DFT results

B3LYP gives Sc2O2Se [I4/mmm] a calculated band gap of 2.49 eV.
PBEsol gives chalcopyrite AgGaS2 [I-42d] a calculated band gap of 0.83 eV. Experimentally, it has a band gap of 2.7 eV (77 K, photoluminescence excitation).
HSE06@PBE gives Ga$_{2}$HfMoO$_{8}$ [Cm] a calculated band gap of 3.45 eV.
PBEsol+D3 gives a freestanding sheet of beta-GaSe [P6$_{3}$/mmc] (2 layers thick) a calculated band gap of 1.54 eV. Experimentally, GaSe (P63/mmc) has a band gap of 2.3 eV (film, 3 layers, 77 K, scanning tunnelling spectroscopy).